DFT results

crystal & symmetry & expt. & method & static dielectric constant \\
\hline
LiNbO3-type MgO$_3$Sn & - & MgO3Sn (phase not stated): static permittivity = 33 (ceramic, 293 K, at 1 MHz) & r²SCANh & 10.3 \\
SrAl2O4 & P21 & - & r²SCAN & 8.8 \\
rhombohedral LiNbO$_3$ & R3c & static permittivity = 28 (single crystal, 298 K, component along modulating field) & HSE06 & 34.7 \\
LiNbO$_2$ & P6$_3$/mmc & - & r²SCAN & 14.8 \\
Ba2Hf3O8 & C2/m & - & PBE0 & 15.0 \\
As$_2$Mo$_3$O$_{12}$ & P2$_1$/c & - & HSE06 & 7.3 \\
LiYF4 & I41/a & - & r²SCAN0 & 7.3 \\
Mg$_3$MoO$_6$ & R$\bar{3}$ & - & r²SCAN+rVV10 & 24.7 \\
La$_2$O$_5$Zr & Pnma & - & HSE06 & 15.4 \\
Li$_3$O$_4$Sb & P2/c & - & r²SCANh & 12.5 \\
CaO$_4$Rh$_2$ & Pnma & - & r²SCAN & 12.9 \\
GeN$_4$SnZn$_2$ & Pmn2$_1$ & - & r²SCANh & 10.4 \\
Ga$_2$SiTe & I$\bar{4}$2d & - & r²SCANh & 13.8 \\
Al$_2$O$_7$Si$_2$ & C2/c & - & r²SCAN & 6.4 \\
AlNOZn & Pmc2$_1$ & - & r²SCANh & 8.7 \\
orthorhombic GeN$_2$Zn & - & - & r²SCAN & 10.0 \\
Al$_4$As$_3$Sb & P$\bar{4}$3m & - & HSEsol & 10.6 \\
In2GeTe4 & I-4 & - & r²SCAN+rVV10 & 20.5 \\
BaO$_6$Te$_2$ & Cmcm & static permittivity = 21 (ceramic, at microwave frequency) & r²SCANh & 26.4 \\
MgNd$_2$O$_4$ & Pnma & - & r²SCAN & 20.2 \\
Cu$_2$GeMgSe$_4$ & Pmn2$_1$ & - & r²SCAN & 10.7 \\
Na2MgSnS4 & P2/m & - & r²SCAN+rVV10 & 12.5 \\
wurtsalt N$_2$ZnZr & P3m1 & - & r²SCANh & 34.5 \\
Na$_2$O$_4$W & Fd$\bar{3}$m & static permittivity = 5.6 (powder, microwave dielectric measurement at 13.1 GHz) & r²SCANh & 5.6 \\